Task: estimate the PBE0 result for CrBr3 (R-3).
Answer: largest spin moment on one atom 3.105 μB
As measured, it has an ordered moment of 2.74 μB (for Cr, extrapolated to 0 K, by neutron diffraction, on a powder).

Task: estimate the mBJ result for KCrSSe (R3m).
Answer: largest spin moment on one atom 2.851 μB

Task: estimate the HSEsol result for spinel Cr2Se4Zn (-2.4% uniaxial strain parallel to [111]).
Answer: largest spin moment on one atom 3.208 μB
Measurements on unstrained Cr2Se4Zn (Fd-3m) find an ordered moment of 3 μB (for Cr, 4.2 K).

Task: estimate the PBE+U result for β-nickel pyroarsenate.
Answer: largest spin moment on one atom 1.810 μB